First-principles data

Compound	Symmetry	System	Theory	Remark	Result	observed
B4SbAs2P	P-42m	-	PBE	-	lowest optical phonon at the zone centre (negative if imaginary) 158.7 cm⁻¹	-
SnMoTe4	P3m1	-	vdW-DF-C09	-	formation energy 0.00 eV per atom	-
InCrO3	R3c	+2% equibiaxial strain in (10-10)	PBE	-	largest spin moment on one atom 2.431 μB; energy relative to the unstrained cell 6.687 meV/atom; mean in-plane stress, positive in tension 5.144 GPa	unstrained InCrO3 (Pnma): ordered moment 2.5 μB (for Cr, 1.5 K, neutron powder diffraction)
argutite (GeO2)	-	-	PBE	without LO-TO splitting	highest zone-center phonon 786 cm⁻¹	highest zone-centre phonon 870 cm⁻¹ (rutile, single crystal, B2g, Raman)
In2NiF4	I4/mmm	-	PBEsol	not the ground state	largest spin moment on one atom 1.683 μB	-
WSeS	-	sheet	PBEsol	-	calculated band gap 1.65 eV	-
Cd4Te3Se	P-43m	-	PBE	-	lowest optical phonon at the zone centre (negative if imaginary) 37.32 cm⁻¹	-
SnSb	Pmna	-3% biaxial strain in the (001) plane	PBEsol	doubtful	energy relative to the unstrained cell 12.20 meV/atom	-
Cs2HfTiBr6	P-3m1	-	r2SCAN	-	density of states within about 0.2 eV of the Fermi level 0.076 states/eV per atom; spin polarisation near the Fermi level -42.58 %; largest spin moment on one atom 1.498 μB	-
HfPtSi	F-43m	-	rVV10	-	volume 19.4 Å³ per atom	HfPtSi (Pnma): volume 15.91 Å³/atom (diffraction)
Ni2B	I4/mcm	-	PBE	-	density of states within about 0.2 eV of the Fermi level 0.633 states/eV per atom	-
Mg4Zn3O7	R-3m	-	rigid-ion Morse (force field)	-	bulk modulus 177 GPa	-
LaYAl2O6	P4/mmm	+0.75% shear strain between [110] and [001]	PBE	-	electron effective mass 0.52 electron masses	-
Mg2PtAg	P4/mmm	-	WC	-	density of states within about 0.2 eV of the Fermi level 0.331 states/eV per atom; mean Fermi velocity 7.946 10⁵ m/s	-
WMo3S8	Pmm2	+3% equibiaxial strain in (010)	LDA	-	calculated band gap 0.37 eV	-
CrCS	Pmn21	(001) in-plane biaxial strain of +1.6%, no out-of-plane cell relaxation	PBEsol	-	calculated band gap 0.00 eV	-
SnSiO4	Imm2	-	PBEsol+U	-	electron effective mass 0.72 electron masses	-
RbAu2Br3	Cmcm	constrained to the CsAu2Br3 lattice	HSE06@PBE	-	calculated band gap 2.37 eV	-
Cu6Sn5	C2/c	+1% biaxial strain in the (001) plane	LDA	-	calculated band gap 0.00 eV	unstrained Cu6Sn5 (C2/c): band gap 0 eV (metallic, no gap)
CaSn	Cmcm	uniaxially strained by +2% along [001], zero transverse strain	WC	doubtful	mean Fermi velocity 4.145 10⁵ m/s	-
YHf2Zr	P-6m2	under an applied pressure of 1 GPa	PBEsol	-	lattice constant a 3.229 Å; lattice constant c 10.30 Å; density 9.586 g/cm³; mean distance to the nearest neighbour 3.119 Å; shortest distance from Y to its first shell of neighbours 3.229 Å; longest distance from Y to its first shell of neighbours 3.279 Å	-
In2AlGaO6	P-6m2	-	HSE06@PBE	-	calculated band gap 3.45 eV	-
NaBiS2	I41/amd	+1% biaxial strain in the (001) plane	HSE06@PBE	-	calculated band gap 1.20 eV	NaBiS2 (alloy, Fm-3m): band gap 1.4 eV (nanostructure, optical absorption)
Ge3ZrHf2O9	P4/mmm	-	LDA	-	lowest optical phonon at the zone centre (negative if imaginary) -244.8 cm⁻¹	-
Ag2Cu2Al3	I4mm	-	r2SCAN	-	lattice constant a 3.175 Å; lattice constant c 20.20 Å; density 6.911 g/cm³; mean distance to the nearest neighbour 2.588 Å; shortest distance from Cu to its first shell of neighbours 2.494 Å; longest distance from Cu to its first shell of neighbours 2.797 Å	-
MgHg2N2	P-3m1	-	PW91	-	density of states within about 0.2 eV of the Fermi level 0.355 states/eV per atom; elastic constant C11 136.5 GPa	-
Li2CrF6	P42/mnm	uniaxial strain ε = +1% along [001]	PET-OMat-S (machine-learned potential)	-	volume 10.9 Å³ per atom	unstrained Li2CrF6 (P21/c): volume 10.38 Å³/atom (diffraction)
AlInN2	P-4m2	-	PW91	-	volume 13.1 Å³ per atom	-
CdNiCr2O6	P1	-	PBE+U	-	lattice constant a 5.092 Å; lattice constant b 5.135 Å; lattice constant c 5.561 Å	-
Al6P5As	C222	-	GFN1-xTB (tight binding)	without LO-TO splitting	highest zone-center phonon 403 cm⁻¹	-
Ga2AlN3	Cm	+0.75% equibiaxial strain in (001)	MACE-MPA-0 (machine-learned potential)	-	volume 11.5 Å³ per atom	-
GaAlP2	P3m1	-	PBE+D3(BJ)	without LO-TO splitting	highest zone-center phonon 446 cm⁻¹	-